When hexagonal HoMnO3 in No. 185 is calculated with PBE0, the isotropic shear modulus is 82.7 GPa, the isotropic Young's modulus is 214 GPa, the isotropic Poisson's ratio is 0.296, the elastic constant C11 is 242 GPa, the elastic constant C12 is 117 GPa and the elastic constant C13 is 134 GPa.

When tetragonal CsPb2Br5 is calculated with revTPSS, the isotropic shear modulus is 8.40 GPa, the isotropic Young's modulus is 20.7 GPa, the isotropic Poisson's ratio is 0.233, the elastic constant C11 is 32.3 GPa, the elastic constant C12 is 16.3 GPa and the elastic constant C13 is 6.4 GPa.

When fluorite ThO2 is calculated with r²SCAN0, the isotropic shear modulus is 101 GPa, the isotropic Young's modulus is 261 GPa, the isotropic Poisson's ratio is 0.293, the elastic constant C11 is 394 GPa, the elastic constant C12 is 119 GPa and the elastic constant C13 is 119 GPa. Experiment gives it a shear modulus of 96.9 GPa (fluorite, 298 K, extrapolated to zero porosity), a Young's modulus of 250 GPa (298 K, isotropic average from single-crystal elastic constants), a Poisson's ratio of 0.28 (303 K, density 9700 kg/m3), a C11 of 367 GPa (fluorite, single crystal, 300 K, ultrasonic pulse-echo) and a C12 of 106 GPa (fluorite, single crystal, 300 K, ultrasonic pulse-echo).

We ran AM05 on half-Heusler HfNiSn in F-43m and found that its isotropic shear modulus is 85.1 GPa, its isotropic Young's modulus is 212 GPa, its isotropic Poisson's ratio is 0.248, its elastic constant C11 is 267 GPa, its elastic constant C12 is 77.6 GPa and its elastic constant C13 is 77.6 GPa. Experiment gives it a shear modulus of 65.9 GPa (half-Heusler, isotropic polycrystal, printed as c44, RUS), a Young's modulus of 161.1 GPa (half-Heusler, polycrystal, RUS) and a Poisson's ratio of 0.223 (half-Heusler, polycrystal, hot-pressed).